First-principles data

crystal; symmetry; case; theory; remark; effective mass of electrons [m0]; measured
lanarkite-type dilead molybdate; -; -2% uniaxial strain parallel to [010]; DFT-PBE; doubtful; 1.14; -
CaH12O6Br2; P321; -1% uniaxial strain along [0001]; LAK; -; 0.41; -
ordered Sn1.5Ge0.5SiN4; Pm; +1% (001) biaxial strain; DFT-PBE; -; 0.22; -
ordered WSe1.75Te0.25; P3m1; +2% (0001) biaxial strain; GFN1-xTB (tight binding); -; 0.71; -
PbZrO3 (lead zirconium oxide); Amm2; +1% uniaxial strain parallel to [010]; DFT (r2SCAN); -; 0.36; -
AlInO3; R32; -2.25% (11-20) biaxial strain; PBE+D3(BJ); -; 0.26; -
Li2Si2O5 (lithium disilicate); Ccc2; -; DFT-PBE; -; 0.55; -
In2GeHfO7; Cm; +3% biaxial strain in the (001) plane; DFT-PBE; -; 0.37; -
InB2P3; R3; -; PBE+D3; -; 0.37; -
NbZrSrKO6; P4/nmm; (001) plane strained biaxially by +2.25%, remaining dimensions unchanged; DFT (r2SCAN); doubtful; 0.48; -
Ga3B3N5As; Cm; in the Al3B3N5As lattice; DFT-PBEsol; -; 0.69; -
Rb3Ca2Cl7; I4/mmm; -1% biaxial strain in the (110) plane; DFT-PBEsol; -; 0.43; -
Ta2NbVO10; Pm; -0.8% biaxial strain in the (001) plane; DFT-PBE; doubtful; 1.76; -
ScAuF4; Cmmm; -; r²SCAN+D3(BJ); -; 0.74; -
GeS; -; sheet, +1.2% biaxial strain in its plane; DFT (r2SCAN); doubtful; 0.45; -
In2AlP2As; P3m1; -; WC; -; 0.04; -
ordered Hf0.5Zr0.5O2; P2_1/m; -1.5% (010) biaxial strain; DFT-PBE; doubtful: the differences between the cells may be largely numerical noise or rounding; 0.85; -
LuNbO4 (lutetium niobate); Cmmm; -; DFT-PBE; -; 0.82; -
Zr2SnCaO6; P4/mmm; -; DFT-PBEsol; doubtful; 0.71; -
ordered PbHf0.5Ti0.5O3; Pmm2; -1% uniaxial strain parallel to [010]; DFT-PBEsol; doubtful; 1.00; -
monoclinic sodium hydroxide; -; -; DFT-PBEsol; -; 0.46; -
GaN (gallium(III) nitride); P6_3/mmc; at 1.5 gigapascals; LDA (VWN); -; 0.19; GaN (wurtzite, P63mc) at ambient pressure: electron mass 0.23 m_e (infrared spectroscopy)
MoCaPb2O6; Fm-3m; -; DFT (r2SCAN); -; 0.74; -
ordered Ca0.5Sr0.5ZrO3; P4/mmm; -; DFT-PBEsol; -; 0.49; -